Calculated properties

crystal	space group	case	functional	remark	volume [Å³ per atom]	experiment
PbMgSSe	P$\bar{6}$m2	-	PBE+D3(BJ)	-	31.8	-
Ba2FeTaO6	P4/mmm	-2% biaxial strain in the (001) plane	PBE	not the ground state	13.6	-
HfNbN$_2$	P4/mmm	-	r2SCAN	-	11.3	-
HgMnS$_2$	Cm	-1.6% (001) biaxial strain	MACE-MPA-0 (machine-learned potential)	-	24.2	-
PtPd2NiSi4	Pm	-	LDA	-	13.8	-
Ge$_2$TeSe	R3m	-	PBEsol	-	24.0	-
AlLuO$_3$	C2/m	-	PBE	-	13.2	-
CuZnSn$_2$O$_6$	R3	-	MACE-MPA-0 (machine-learned potential)	-	11.8	-
beta-MoB$_2$	R$\bar{3}$m	-	SevenNet-0 (machine-learned potential)	-	9.2	MoB2 (P6/mmm): volume 8.36 Å³/atom (diffraction)
CdPbSSe	R3m	-	PBE	-	25.1	-
Ti2Sn	P63/mmc	-	PBE	-	18.7	volume 17.81 Å³/atom (diffraction)
MgZn4O5	R3m	+1.5% biaxial strain in the (0001) plane	PBEsol	-	12.0	-